DFT results

## In4PAsSb2 (I-42m)
PBEsol results
Hill shear modulus: 23.65 GPa
Hill Young's modulus EH: 61.35 GPa
elastic stiffness coefficient c11: 71.62 GPa
elastic stiffness coefficient c12: 39.83 GPa
elastic stiffness coefficient c13: 39.68 GPa
elastic stiffness coefficient c33: 71.95 GPa

## Sc₃TiIn₄ (I4/mmm, #139)
LDA results
magnetic moment per atom: 0.08 Bohr magnetons per atom

## Ca₄N₂HI (R3̄m, #166)
PBEsol results
remark: without LO-TO splitting
top zone-centre optical mode: 775 cm^-1

## fcc Ir (Fm3̄m, #225), under uniaxial strain of -1.5% in the [111] direction
LDA results
calculated bandgap: 0.00 eV
measured: unstrained Ir (Fm-3m): band gap = 0 eV (a metal, no gap)